First-principles data

Pd4NaSi4 (I422, tetragonal) by DFT (r2SCAN) → energy of formation -0.52 eV/atom
Pb3Ca (Pm-3m, cubic) by DFT (r2SCAN) → density 9.26 g/cm³, cohesive energy 3.04 eV/atom, states at Fermi level 0.26 per eV per atom
KAlC2O6 (R-3, rhombohedral) by DFT (r2SCAN) → bulk modulus 69 GPa
NbCoCl6 (R3, rhombohedral) by r2SCAN+U → calculated least direct gap 0.60 eV
Sc2YYbO6 (Pmc21, orthorhombic) by DFT (r2SCAN) → energy of formation -3.73 eV/atom
In2Rh3Y (P-3m1, trigonal), no spin by DFT (r2SCAN) → volume 17.5 Å³/atom
ScHF4 (R3, rhombohedral) by DFT (r2SCAN) → net moment 0.00 μB/atom
CdAgCsP4 (I-4m2, tetragonal) by HSEsol → calculated band gap 0.00 eV
WLaN3 (R3c, rhombohedral) by DFT-PBE → density 9.25 g/cm³, energy above competing phases -114 meV/atom, cohesive energy 6.70 eV/atom
Na3PO4 (P-43m, cubic) by DFT (r2SCAN) → net moment 0.00 μB/atom
Cu2SrO2 (I4/mmm, tetragonal) by DFT (r2SCAN) → energy of formation -1.43 eV/atom
SnPdCs (I-42m, tetragonal) by DFT (r2SCAN) → calculated least direct gap 0.48 eV
AgMg2La (R-3m, rhombohedral) by DFT (r2SCAN) → net moment 0.00 μB/atom
Zn2HgBr6 (C2/m, monoclinic) by r2SCAN+rVV10 → energy of formation -0.80 eV/atom
AgMgSb (P4/mmm, tetragonal) by DFT (r2SCAN) → calculated band gap 0.00 eV; vs experiment: AgMgSb (I-4c2): band gap = 0.16 eV (estimate from experiment)
Fe3Ir4Al (P-3m1), double counting: fixed, kelvin: 600 by PBEsol+DMFT at 600 K with a fixed double counting → magnetic ions' share of the states at the poorer edge of the gap by DMFT, taken as 0 if there is no gap or a wide band sets it 0.0 %